{"compound": "Li3Pt2H3", "space_group": "I4/mmm", "method": "r2SCAN", "formation energy from the elements [eV per atom]": -0.49}
{"compound": "orthorhombic Cu1 K1 S4 Y2", "space_group": "Cmcm, No. 63", "method": "HSE06", "formation energy from the elements [eV per atom]": -1.87}
{"compound": "tetragonal Cu2 Mg1 Se4 Si1", "space_group": "I-4, No. 82", "method": "HSE06", "formation energy from the elements [eV per atom]": -0.68}
{"compound": "cubic Al1 Cl6 K2 Li1", "space_group": "Fm-3m, No. 225", "method": "r2SCAN+rVV10", "formation energy from the elements [eV per atom]": -2.11}
{"compound": "trigonal Co4 La1 Y4", "space_group": "P-3m1, No. 164", "method": "PBEsol", "formation energy from the elements [eV per atom]": -0.16}
{"compound": "monoclinic Bi1 Br2 F6 Ta1", "space_group": "C2, No. 5", "method": "r2SCAN+rVV10", "formation energy from the elements [eV per atom]": -2.64}
{"compound": "Ti4MoC4N", "space_group": "R-3m", "method": "r2SCAN", "formation energy from the elements [eV per atom]": -1.00}
{"compound": "rhombohedral Sc2(SO4)3 (scandium sulfate)", "space_group": "R-3c, No. 167", "method": "r2SCAN+rVV10", "formation energy from the elements [eV per atom]": -2.28, "observed": "Sc2(SO4)3 (R-3): formation enthalpy -881 kcal/mol, or -2.247 eV/atom (298 K, solution calorimetry)"}
{"compound": "trigonal Hf1 Ni2 S2", "space_group": "P-3m1, No. 164", "method": "r2SCAN", "formation energy from the elements [eV per atom]": -0.87}
{"compound": "SrPt3AlSi", "space_group": "P-6m2", "method": "PBE", "formation energy from the elements [eV per atom]": -0.94}
{"compound": "orthorhombic calcium zirconate", "method": "PBEsol", "formation energy from the elements [eV per atom]": -3.38, "observed": "formation enthalpy -1776 kJ/mol, or -3.682 eV/atom (powder, 298.15 K, hydrofluoric acid solution calorimetry)"}
{"compound": "NaCaTaSe2S2", "space_group": "Pnma", "method": "r2SCAN+rVV10", "formation energy from the elements [eV per atom]": -1.44}
{"compound": "tiemannite (mercury selenide)", "method": "r2SCAN+rVV10", "formation energy from the elements [eV per atom]": -0.23, "observed": "formation enthalpy -58.6 kJ/mol (sphalerite)"}
{"compound": "hexagonal ordered SrGe0.5Si0.5C3", "space_group": "P-6m2, No. 187", "method": "r2SCAN", "formation energy from the elements [eV per atom]": -0.22}
{"compound": "hexagonal As1 K1 Sn1", "space_group": "P63mc, No. 186", "method": "r2SCAN+rVV10", "formation energy from the elements [eV per atom]": -0.48}
{"compound": "SrRu2Si2", "space_group": "I4/mmm", "method": "r2SCAN", "formation energy from the elements [eV per atom]": -0.74}
{"compound": "orthorhombic Ag2 Cd1 Rb4 Te4", "space_group": "Amm2, No. 38", "method": "r2SCAN+rVV10", "formation energy from the elements [eV per atom]": -0.83}
{"compound": "monoclinic Au2 Cs1 P1 S4", "space_group": "C2, No. 5", "method": "r2SCAN+rVV10", "formation energy from the elements [eV per atom]": -0.54}
{"compound": "orthorhombic Al2 Ba1 Si2", "space_group": "Pnma, No. 62", "method": "r2SCAN", "formation energy from the elements [eV per atom]": -0.37}
{"compound": "BaMg2RhH8", "space_group": "Pmmm", "method": "PBEsol", "formation energy from the elements [eV per atom]": -0.41}
{"compound": "rhombohedral Ca1 N2 Sn1", "space_group": "R-3m, No. 166", "method": "r2SCAN", "formation energy from the elements [eV per atom]": -0.60}
{"compound": "BaInGe", "space_group": "P3m1", "method": "r2SCAN", "formation energy from the elements [eV per atom]": -0.61}
{"compound": "Rb2GeF6", "space_group": "P63mc", "method": "r2SCAN", "formation energy from the elements [eV per atom]": -3.00}
{"compound": "rhombohedral Li2 Na2 P2 Sr1", "space_group": "R-3m, No. 166", "method": "r2SCAN+rVV10", "formation energy from the elements [eV per atom]": -0.82}